Computed values

With GGA-PBEsol, we obtain for stannite-type SnFeCu₂Se₄ (+1.5% biaxial strain in the (001) plane) a near-Fermi-level density of states (DOS, window half-width ≈ 0.4 eV) of 0.412 states/eV per atom, a largest single-site spin moment (m_max) of 2.923 μ_B, an E_strain of 2.146 meV/atom and a direction-averaged in-plane stress σip (positive for tension) of 1.011 GPa.
Calculations on MoW₃O₁₂ (space group #107) (at 12 GPa) with PET-MAD-S 1.6 (machine-learned potential) yield a V/N of 13.0 A^3/atom.
With GGA-PBEsol, we obtain for VWCrO₆ (space group #113) (-1.2% biaxial strain in the (001) plane) a lattice strain perpendicular to the (001) planes of 1.087 %.
With TPSS, we obtain for Ta₂ScLaO₈ (space group #3) a theoretical bandgap of 4.07 eV.
Calculations on Ga3AlP4 (space group P3m1) with GLLB-SC yield an electron effective mass of 0.37 mₑ.
Experiment gives La2NiTiO6 (P21/c) an ordered moment of 2.05 μB (for Ni, 1.5 K, neutron powder diffraction). Calculations on La2NiTiO6 (space group Fm-3m) with vdW-DF-C09 yield a largest single-site spin moment (m_max) of 1.520 μ_B.
With GW (G0W0@PBE), we obtain for Al2SeS (space group P3m1) a theoretical bandgap of 2.22 eV.
In experiments on SnS (orthorhombic layered Pmcn, Pnma), the smallest direct gap is 1.29 eV (300 K, polarised photoluminescence). Calculations on rock-salt SnS (space group Fm-3m) with r2SCAN+SOC yield a theoretical Eg (direct) of 0.166 eV.
With GGA-PBEsol, we obtain for Al₂GaB₂N₅ (space group #8) (+2% uniaxial strain along [001]) (remark: doubtful) a harmonic average of the effective mass of holes over crystal directions of 0.802 mₑ.
Calculations on In₃La (space group #221) with GGA-PBE (remark: doubtful) yield an average band velocity magnitude at EF of 5.916 10⁵ m/s.
With GGA-PBEsol, we obtain for AuTe₂Cl (space group #63) (at 1.5 GPa) a theoretical bandgap of 0.00 eV.
Calculations on TiC (space group #186) with GFN1-xTB (tight binding) yield a minimum optical phonon frequency ω_min at the Γ point (imaginary modes negative) of -37.02 cm⁻¹.
With GGA-PBEsol, we obtain for spinel Sc₂MgS₄ a minimum optical phonon frequency ω_min at the Γ point (imaginary modes negative) of 86.62 cm⁻¹.
As measured, unstrained MnSe (NaCl type, Fm-3m) has a band gap of 2.5 eV. Calculations on MnSe (space group R-3m) (-2% biaxial strain in the (0001) plane) with vdW-DF yield a theoretical bandgap of 0.56 eV.
With PET-OMAD-S (machine-learned potential), we obtain for trigonal Bi₂Mg₃ (remark: without LO-TO splitting) an ω_max(Γ) of 223 cm⁻¹.
With r²SCAN, we obtain for SiSn (space group Cm) an average of the 4 shortest interatomic distances from the Sn site of 2.656 Å.
When ZrGeO4 (I41/a) is measured, the volume is 10.41 Å³/atom (diffraction). Calculations on ZrGeO₄ (space group #65) with PBE+U yield a V/N of 11.5 A^3/atom.
When Al (Fm-3m) is measured, the longitudinal speed of sound is 6300 m/s (typical value). When Al (face-centered cubic, Fm-3m) is measured, the Poisson's ratio is 0.34. When Al (phase not stated) is measured, the transverse speed of sound is 3.04 km/s (298 K, orientation average). Calculations on dhcp Al (space group #194) with GGA-PBEsol yield a C13 of 56.74 GPa, a C33 of 113.7 GPa, a C44 of 23.83 GPa, a Poisson's ratio νH in the Hill approximation of 0.339, a longitudinal wave speed cL in a polycrystal of 6.590 km/s and a polycrystalline transverse sound velocity of 3.249 km/s.
Experiment gives PdO (P42/mmc) a volume of 12.23 Å³/atom (diffraction). With r²SCAN, we obtain for tetragonal PdO (space group P42/mmc) a V/N of 12.5 A^3/atom.
With GLLB-SC, we obtain for Mg₃CdS₃Te (space group #156) (+2% biaxial strain in the (0001) plane, other dimensions held) an electron effective mass of 0.28 mₑ.
With PBE+U, we obtain for CoMgK₂F₆ (space group #123) a largest single-site spin moment (m_max) of 2.760 μ_B.
Measurements on Na (Im-3m) find a volume of 37.71 Å³/atom (5 K, diffraction). Calculations on Na (space group Im-3m) with MS2 yield a V/N of 38.4 A^3/atom.
With GGA-PBE, we obtain for Cr₂MoSi₆ (space group #21) a theoretical Eg (direct) of 0.424 eV.
Calculations on Pd₂Co₂SiGe (space group #6) with vdW-DF-cx yield a theoretical bandgap of 0.00 eV.
With LDA, we obtain for Co₆TaAl (space group #123) a crystallographic density Dx of 10.76 g/cc, a mean nearest-neighbour (NN) spacing of 2.449 Å, a lattice constant a of 3.544 Å, a lattice parameter c of 6.902 Å and an average of the 12 shortest interatomic distances from the Al site of 2.455 Å.
Calculations on CdB2ZrO6 (space group R-3) with MACE-MPA-0 (machine-learned potential) yield a V/N of 11.4 A^3/atom.
Calculations on Li2TiWO6 (space group R3) (-0.75% uniaxial strain along [0001]) with GGA-PBE yield a lattice constant a of 5.120 Å, a lattice parameter c of 13.61 Å, a crystallographic density Dx of 5.508 g/cc, a mean nearest-neighbour (NN) spacing of 1.891 Å, a minimum first-shell distance around Li of 2.052 Å and a longest Li bond length in the first coordination shell of 2.274 Å.
With AM05, we obtain for SrB₆ (space group #221) (-2.4% uniaxial strain along [110]) a V/N of 10.3 A^3/atom.
With PET-MAD-S 1.6 (machine-learned potential), we obtain for B2 AlNi (+0.75% biaxial strain in the (111) plane) an E_strain of 1.388 meV/atom and a direction-averaged in-plane stress σip (positive for tension) of 2.528 GPa.
Calculations on Sn₂Cu₂AgPd₃ (space group #6) (-0.8% biaxial strain in the (001) plane) with WC yield a V/N of 15.6 A^3/atom.
As measured, MgO (Fm-3m) has a volume of 9.35 Å³/atom (300 K, diffraction). With SevenNet-l3i5 (machine-learned potential), we obtain for B3 MgO a V/N of 12.3 A^3/atom.
As measured, TiO2 (anatase, I41/amd) has a smallest direct gap of 3.98 eV (experiment quoted from earlier work). With HSE, we obtain for TiO₂ (space group #180) a theoretical Eg (direct) of 5.074 eV.